With PET-OMAD-S (machine-learned potential), we obtain for TaSiC2 in P-4m2 a volume of 12.2 Å3/atom.

With GGA-PBE, we obtain for rock salt zirconium nitride in No. 225 (+2.4% equibiaxial strain in (001)) a volume of 12.6 Å3/atom. Experiment gives unstrained ZrN (Fm-3m) a volume of 11.99 Å³/atom (diffraction).

Calculations on Rh in Fm-3m with MACE-MPA-0 (machine-learned potential) yield a volume of 14.1 Å3/atom. Experiment gives it a volume of 13.75 Å³/atom (diffraction).

With GFN1-xTB (tight binding), we obtain for B$_{3}$N$_{2}$As in No. 119 (uniaxially strained by -2% along [100]) a volume of 8.1 Å3/atom.

With RPBE, we obtain for rock salt magnesium sulfide (+2% equibiaxial strain in (001)) a theoretical direct band gap of 3.326 eV.

Calculations on LiCu2Zn in Fm-3m with GGA-PBEsol yield a density of 6.871 g/cc, a mean distance to the closest neighbouring atom of 2.501 Å, a cell parameter a of 5.777 Å and an average distance from the Zn site to its 8 nearest neighbors of 2.501 Å.

Calculations on lithium azide in No. 166 with r²SCAN (remark: doubtful) yield a m$_{h}$* (harmonic average over directions) of 2.017 m_e.

Calculations on 1T-tin disulfide ((0001) plane strained biaxially by +1%, remaining dimensions unchanged) with LDA (remark: without LO-TO splitting) yield a highest-frequency Γ mode without LO–TO splitting of 330 cm^-1. When unstrained SnS2 (P-3m1) is measured, the highest zone-centre phonon is 339 cm⁻¹ (single crystal, room-temperature far-infrared reflectivity).